1. InGaSeTe (#156), -1.5% (0001) biaxial strain: optB88-vdW volume 31 Å³ per atom
2. BaCu2Ni (#160): r2SCAN+SOC density of states within about 0.2 eV of the Fermi level 0.549 states/eV per atom, mean Fermi velocity 4.914 10⁵ m/s
3. FeRu3Ga12 (#38), +3.6% (001) biaxial strain: PET-MAD-S 1.6 (machine-learned potential) volume 18 Å³ per atom
4. NaNiO2 (#14), shear strain of +3% between the [100] and [010] directions: HSE12s net moment 0.2 μB per atom
5. Mg2SrWO6 (#12): DFT-HSE06 theoretical smallest direct gap 4.710 eV
6. V4CuGa (#65): AM05 density of states within about 0.2 eV of the Fermi level 1.378 states/eV per atom
7. HfSi3C4 (#115), cell parameters taken from TiSi3C4: DFT-r2SCAN (remark: doubtful) static permittivity 13
8. Cs2KMoBr3F3 (Fmm2): r2SCAN+D3(BJ)-ATM (remark: doubtful) mean electron mass 1.17 electron masses
9. ordered Mo0.375W0.625 (#119): DFT-r2SCAN density 15.84 g/cm³, mean distance to the nearest neighbour 2.738 Å, lattice constant a 4.475 Å, lattice constant c 12.63 Å, mean distance from the Mo site to its 8 nearest neighbours 2.738 Å
10. AgAuBr2Cl2 (#2), -4.5% (001) biaxial strain: rVV10 (remark: without LO-TO splitting) top optical phonon 315 cm⁻¹
11. Pb4SnS3Se2 (#44): DFT-r2SCAN lowest optical phonon at the zone centre (negative if imaginary) -119.7 cm⁻¹
12. SiP (R-3m): PBEsol+D3(BJ) volume 19 Å³ per atom [experiment: SiP (Cmc21): volume 20.64 Å³/atom (293 K, diffraction)]
13. Cu2InGaO4 (C2/m): DFT (LDA) (remark: doubtful: it includes the strain energy of another functional's geometry) energy of formation -1.4 eV per atom
14. In2SnS (#122), +1.5% (001) biaxial strain: DFT (LDA) lowest optical phonon at the zone centre (negative if imaginary) 38.84 cm⁻¹
15. Mg2HfTiAg8 (#71): r2SCAN+SOC (remark: doubtful: it includes the strain energy of another functional's geometry) energy of mixing from MgTiAg4 and MgHfAg4 in the Cmmm structure 0.803 meV/atom
16. La2NiP2 (#139), +3% biaxial (100) strain at constant perpendicular cell length: CHGNet 0.3.0 (machine-learned potential) energy relative to the unstrained cell 21.35 meV/atom, mean in-plane stress, positive in tension 4.356 GPa